formula, symmetry, method, result, observed
monoclinic Ta5Nb2Pt, C2/m, r²SCAN, volume 17.5 Å^3/atom, -
monoclinic C4H9Cl2N3Pt, C2/c, r2SCAN+rVV10, volume 10.9 Å^3/atom, "volume 11.33 Å³/atom (120 K, diffraction)"
orthorhombic SmPtSn, Pnma, r²SCAN, B_0 114 GPa, -
rhombohedral NaAgCa2Br6, R3, r2SCAN+rVV10, formation enthalpy -1.81 eV/atom, -
rhombohedral Cu4Sn2S5, R-3m, r²SCAN, formation enthalpy -0.29 eV/atom, -
CaMg4Zn, Pmma, r²SCAN, nearest-neighbour Mg–Zn distance 2.68 Å; nearest-neighbour Ca–Zn distance 3.05 Å, -
monoclinic Y6Si2TeSe3, C2/m, r2SCAN+rVV10, main component V_zz of the EFG tensor at Si 0.26 ×10²¹ V/m²; quadrupole asymmetry parameter for silicon 0.08; main component V_zz of the EFG tensor at Te 2.75 ×10²¹ V/m²; quadrupole asymmetry parameter for tellurium 0.69, -
orthorhombic VW2MnB4, Pmm2, r²SCAN, elastic stiffness constant C11 585 GPa; elastic stiffness constant C12 167 GPa; elastic stiffness constant C13 166 GPa; elastic stiffness constant C22 517 GPa; elastic stiffness constant C23 179 GPa; elastic stiffness constant C33 584 GPa, -
tetragonal BaAu2InSn, I-4m2, r²SCAN, B_0 63 GPa, -
tetragonal MgMnSe2, P-4m2, r2SCAN+rVV10, B_0 52 GPa, -
trigonal RbK3(SeO3)2, P-3, r2SCAN + SOC, valence-band spin splitting 0.00 meV; coefficient α of the SOC-induced valence-band spin splitting 0.00 eV Å; spin splitting Δ_CB 0.00 meV; conduction-band spin-splitting coefficient α 0.00 eV Å, -
monoclinic La3BiNTe, P21/m, r2SCAN+rVV10, absorption cross section per unit volume of a small sphere in water from 400 to 700 nm 11 μm²/μm³; absorption cross section per unit volume of a small sphere in water from 700 to 1350 nm 6.2 μm²/μm³, -
tetragonal BaCaAs, I4/mmm, r2SCAN+rVV10, modulus of elasticity in shear 25.0 GPa; E 60.7 GPa; Poisson coefficient 0.21; calculated density 4.36 g/cc; bulk modulus 35.0 GPa; A_U 0.60, -
monoclinic Sc2MnFeGe2C, Cm, r²SCAN, formation enthalpy -0.55 eV/atom, -
tetragonal NH4InBr4, I41/a, r2SCAN+rVV10, n-type DOS effective mass 0.48 m0; N_c at room temperature 8.4e+18 cm⁻³; gap to the next-higher conduction band 0.90 eV; effective mass of a hole (m*_h) 5.1 m0; DOS effective mass m*_DOS (holes) 9.3 m0; effective density of states at the valence band edge at room temperature 7.1e+20 cm⁻³, -
triclinic C15H26Br2N2Zn, P1, r2SCAN+rVV10, electron effective mass along an axis tilted 7 degrees from [111] 0.75 m0; effective electron mass at 11° to the a direction 1.4 m0; electron effective mass along an axis tilted 15 degrees from [01−1] 14 m0, -